{"formula": "Sr3C", "sg": "Cmme, no. 67", "case": "at 1.5 GPa", "xc": "optB88-vdW", "density of electronic states g(E) within roughly 0.2 eV on either side of the Fermi level [states/eV per atom]": 1.006}
{"formula": "Co6CdHg2Si3", "sg": "Cmmm, no. 65", "xc": "PBEsol", "density of electronic states g(E) within roughly 0.4 eV on either side of the Fermi level [states/eV per atom]": 0.707}
{"formula": "Hf4Ru3Zn", "sg": "P4/mmm, no. 123", "case": "at 6 GPa", "xc": "HSE06", "density of electronic states g(E) within roughly 0.2 eV on either side of the Fermi level [states/eV per atom]": 0.149}
{"formula": "chalcopyrite CdSnAs2", "sg": "I-42d, no. 122", "xc": "PET-OMat-S (machine-learned potential)", "formation energy per atom [eV/atom]": -0.1, "experimental value": "formation enthalpy = -60.7 kJ/mol"}
{"formula": "Li2SiTeO6", "sg": "R3, no. 146", "xc": "HSE06", "theoretical band gap [eV]": 5.7}
{"formula": "pyrochlore Lu2V2O7", "case": "at 8 GPa", "xc": "r2SCAN", "V/N [Å³/atom]": 11}
{"formula": "Cu2FeSiS4", "sg": "Pmn21, no. 31", "case": "two-up, two-down spin sequence", "xc": "TM", "highest spin magnetic moment among all atomic sites [Bohr magnetons]": 3.110, "experimental value": "Cu2FeSiS4 (Pmn21): ordered moment = 2.9 μB (for Fe, give or take 0.1, at 2 K, by neutron diffraction, on a powder)"}
{"formula": "PdAu6Sn", "sg": "I4/mmm, no. 139", "xc": "HSE06", "theoretical band gap [eV]": 0.0}
{"formula": "Bi8SeS5", "sg": "C2/m", "xc": "vdW-DF-C09", "density of electronic states g(E) within roughly 0.4 eV on either side of the Fermi level [states/eV per atom]": 0.201}
{"formula": "Nb8Fe", "sg": "Fmmm", "case": "at 4 GPa", "xc": "r2SCAN", "longest Fe bond length in the first coordination shell [Å]": 2.749, "volumetric change [%]": -2.087}
{"formula": "Li3AgAl4O8", "sg": "R-3m, no. 166", "xc": "HSE06", "remark": "doubtful: the cell is unstable against strain in DFT", "c11 [GPa]": 296.9, "c12 [GPa]": 80.60, "c13 [GPa]": 43.25, "c33 [GPa]": 443.8, "c44 [GPa]": -11.86}
{"formula": "WInOI4", "sg": "C2/m, no. 12", "xc": "r2SCAN+rVV10", "formation energy per atom [eV/atom]": -0.9}